SnGe₃Te₄ (C2/m)
functional: PET-OMAD-S (machine-learned potential)
K0: 47 GPa
measured: SnGe3Te4 (alloy, R3m): bulk modulus = 34 GPa (resonant ultrasound spectroscopy at room temperature)

SrMg₄Hf (P-6m2)
functional: SevenNet-l3i5 (machine-learned potential)
K0: 38 GPa

Hf₄S₇Se (P3m1)
functional: PBE+D3(BJ)
K0: 38 GPa

Sn₂GePb (Pmm2)
functional: SevenNet-0 (machine-learned potential)
K0: 35 GPa

TiCo₆Al₆ (P6/mmm)
functional: SevenNet-l3i5 (machine-learned potential)
K0: 165 GPa

PbSn₂C₃ (P3m1)
functional: PET-OMat-S (machine-learned potential)
K0: 106 GPa

L12 ScIn₃
functional: SevenNet-0 (machine-learned potential)
K0: 61 GPa

SiGe (Imm2)
functional: DFT-PBE
K0: 68 GPa

NaBiTe2 (R3m)
functional: PET-OMat-S (machine-learned potential)
remark: doubtful: it relaxed to a cell whose proportions differ from the given one's by over 8%
K0: 16 GPa

CuFe₅Se₆ (P-3m1)
functional: SevenNet-l3i5 (machine-learned potential)
K0: 90 GPa

Ba₃Zr₂SnO₉ (Cmmm)
functional: SevenNet-l3i5 (machine-learned potential)
K0: 147 GPa

TiWCo₂ (P4/mmm)
functional: PET-OMat-S (machine-learned potential)
K0: 212 GPa

TlCN2 (P63/mmc)
functional: PET-OMAD-S (machine-learned potential)
K0: 44 GPa

Mn₂AgTe₄ (Fd-3m)
functional: PET-OMat-S (machine-learned potential)
K0: 46 GPa

InFe₂GaO₆ (P-3m1)
functional: MACE-MPA-0 (machine-learned potential)
K0: 144 GPa

wurtzite InN (P63mc)
functional: DFT-PBE
K0: 122 GPa
measured: bulk modulus = 125 GPa (wurtzite, X-ray diffraction)